Computed values

orthorhombic Pd3Ba2Si5 (Ibam, #72) was studied in r²SCAN, where its E_form equals -0.59 eV atom⁻¹. Within r2SCAN+U fit to orders, mean field, hexagonal MnSiF6 (P6_3/m, #176) (transition: Néel) is found to have a MFA antiferromagnetic transition temperature T_N by energy-mapping analysis of 2 K. Within r2SCAN+rVV10, KNaAl2S4 (P21) is found to have an atomic volume of 22.9 Å^3/atom. tetragonal Be2RaN2 (I4/mcm, #140) was studied in HSE, where its magnetization M equals 0.00 μB per atom. monoclinic CoF4 (C2/c, #15) was studied in r2SCAN+U, where its calculated density equals 3.89 g/cm³ and its energy above the convex hull of competing phases equals 33 meV/atom. Within r²SCAN, tetragonal BiY2 (I4/mmm, #139) (spin-restricted) is found to have a shear modulus G of 34 GPa and an E of 85 GPa. trigonal Ti2Cl (P-3m1, #164) was studied in rev-vdW-DF2, where its calculated density equals 3.93 g/cm³ and its density of states at the Fermi level equals 0.80 per eV per atom. Within r2SCAN+rVV10, orthorhombic Eu2IBrF2 (Pmma, #51) is found to have a bulk modulus K of 25 GPa. Within GGA-PBE, triclinic HgAgF8 (P-1, #2) is found to have a calculated density of 4.28 g/cm³ and a cohesive energy E_c of 2.06 eV atom⁻¹. Cu2ZnTcO6 (P-1) was studied in r²SCAN, where its largest atomic magnetic moment equals 0.55 μ_B, its saturation magnetic polarisation J_s equals 0.10 T, its modulus of the electron spin polarization P(E_F) equals 100 % and its energetic preference for ferromagnetism over the lowest-lying alternative ordering equals 12 meV per magnetic atom. When Sc2FeIr5B2 (P4/mbm) is measured, the volume is 13.30 Å³/atom (diffraction). Within r²SCAN, Sc2FeIr5B2 (P4/mbm) is found to have an atomic volume of 13.3 Å^3/atom. Within r2SCAN+rVV10, Zr6SiI12 (R-3) is found to have a magnetization M of 0.00 μB per atom. tetragonal CoMnSi4 (P4/mmm, #123) was studied in r²SCAN, where its largest atomic magnetic moment equals 0.72 μ_B, its saturation magnetic polarisation J_s equals 0.03 T, its modulus of the electron spin polarization P(E_F) equals 30 % and its energetic preference for ferromagnetism over the lowest-lying alternative ordering equals -6 meV per magnetic atom. Within r²SCAN, tetragonal SnPd2La2 (P4/mbm, #127) is found to have an E_form of -0.95 eV atom⁻¹. Ni3MnFe2O8 (R3m) was studied in r²SCAN, where its E_form equals -1.49 eV atom⁻¹. Within r²SCAN, cubic PbRa3O (Pm-3m, #221) is found to have a calculated density of 8.18 g/cm³, an energy above the convex hull of competing phases of -34 meV/atom, a cohesive energy E_c of 3.42 eV atom⁻¹ and a density of states at the Fermi level of 0.02 per eV per atom. When Al2Cu (I4/mcm) is measured, the formation enthalpy is -9.75 kcal/mol (298 K). θ-Al2Cu (I4/mcm, #140) was studied in GGA-PBE, where its E_form equals -0.16 eV atom⁻¹. Within GGA-PBE, MgS (P42/mnm) is found to have a magnetization M of 0.00 μB per atom. When MnBr2 (CdI2 type, P-3m1) is measured, the ordered moment is 5 μB (for Mn). orthorhombic MnBr2 (Pnnm, #58) was studied in r2SCAN+rVV10, where its largest atomic magnetic moment equals 4.45 μ_B, its saturation magnetic polarisation J_s equals 0.00 T and its energetic preference for ferromagnetism over the lowest-lying alternative ordering equals -52.3 meV per magnetic atom. triclinic Mn6NiCuO12 (P1, #1) was studied in r²SCAN, where its magnetization M equals 0.03 μB per atom. rhombohedral BiNaTe2 (R-3m, #166) was studied in HSEsol, where its magnetization M equals 0.00 μB per atom. monoclinic Zr3Yb2O8 (C2/m, #12) was studied in r²SCAN, where its magnetization M equals 0.00 μB per atom. SrCaMn2P4 (Amm2) was studied in r²SCAN, where its E_form equals -0.94 eV atom⁻¹. Within r2SCAN+rVV10, triclinic TcAgF7 (P-1, #2) is found to have a calculated density of 4.16 g/cm³, an energy above the convex hull of competing phases of 27 meV/atom and a cohesive energy E_c of 3.75 eV atom⁻¹. monoclinic Mn2Li4Sb3 (Cc, #9) was studied in r²SCAN, where its E_form equals -0.51 eV atom⁻¹. Within GGA-PBE, rhombohedral AgAsS2 (R-3m, #166) is found to have an E_form of -0.04 eV atom⁻¹. Within GGA-PBE, DyNi4B4 (R-3m) (no spin) is found to have an atomic volume of 10.0 Å^3/atom. hexagonal BeIr3B2 (P6_3/mmc, #194) was studied in r²SCAN, where its bulk modulus K equals 292 GPa. Within r²SCAN, monoclinic BaB2S4 (Cc, #9) is found to have a calculated density of 2.93 g/cm³, an energy above the convex hull of competing phases of 51 meV/atom and a cohesive energy E_c of 4.85 eV atom⁻¹. monoclinic CuB2PS6 (C2, #5) was studied in HSEsol, where its E_form equals -0.36 eV atom⁻¹. Within r²SCAN, triclinic Mo6LuAsS7 (P1, #1) is found to have a calculated density of 5.81 g/cm³, an energy above the convex hull of competing phases of 76 meV/atom, a cohesive energy E_c of 5.01 eV atom⁻¹ and a density of states at the Fermi level of 0.21 per eV per atom. Ta2Ni9Zn (I4/mmm) was studied in r²SCAN (remark: the magnetic order is undecided), where its magnetization M equals 0.02 μB per atom.